First-principles data

compound	symmetry	system	functional	remark	result	experiment
trigonal Cd1 Cu1 Mg1 O3	P3m1	-	DFT-PBEsol	-	DOS within ~0.4 eV of E_F 0.425 states/eV per atom; degree of spin polarisation around E_F -26.00 %; maximum atom-resolved spin moment 0.466 Bohr magnetons	-
rhombohedral Al1 In4 P2 Sb3	R3m	-	PET-MAD-S 1.6 (machine-learned potential)	-	C44 21.62 GPa	-
trigonal S3 Se1 Sn1 Zr1	P3m1	uniaxial strain ε = -0.75% along [1-100]	PET-OMat-S+D3(BJ) (machine-learned potential)	-	strain-induced change in total energy 0.470 meV atom⁻¹; uniaxial stress (tension positive) -0.876 GPa	-
monoclinic Co1 Ni1 Pb1 S4	Cm	-	MACE-MPA-0 (machine-learned potential)	-	mean atomic volume 20 Å3/atom	-
rutile NbO2	P42/mnm	at 8 GPa	DFT-PBE	-	mean atomic volume 12 Å3/atom	NbO2 (I41/a) at ambient pressure: volume 11.72 Å³/atom (diffraction)
tetragonal Bi2 Cu2 Mg1 O8 Sr2	I4/mmm	pressurized to 1.5 GPa	PBE+D3(BJ)	doubtful	DOS within ~0.4 eV of E_F 0.164 states/eV per atom	-
anatase-type ZrO2	I41/amd	-	HSE06@PBE	-	calculated lowest direct band-gap energy E_dir 6.093 eV	ZrO2 (monoclinic, P21/c): smallest direct gap 5.3 eV (electron energy loss spectroscopy)
rhombohedral Li2 Nb1 Os1 Se6	R3	-	SevenNet-0 (machine-learned potential)	-	Hill-averaged shear modulus G_H 11.29 GPa; E_VRH 31.33 GPa; C11 74.24 GPa; C12 30.93 GPa; C13 35.56 GPa; C33 65.63 GPa	-
TiAl2	I4/mmm	-	DFT-PBEsol	-	lattice constant a 2.864 angstrom; length of lattice vector c 11.62 angstrom; density 3.549 g/cm³; average nearest-neighbor distance 2.779 angstrom	TiAl2 (I41/amd): density 3.512 g/cm³ (X-ray density)
ScRuNi2O6	R3	-	PET-OMat-S (machine-learned potential)	not the ground state	Hill-averaged shear modulus G_H 74.85 GPa; E_VRH 196.0 GPa; C11 271.2 GPa; C12 131.3 GPa; C13 123.1 GPa; C33 247.5 GPa	-
tetragonal Cd1 Te2 Zn1	P-4m2	uniaxial strain ε = -0.8% along [001]	PBEsol+D3(BJ)	-	electron effective mass 0.08 m_e	-
ScInO3	Cm	-	DFT-PBEsol	-	electron effective mass 0.38 m_e	-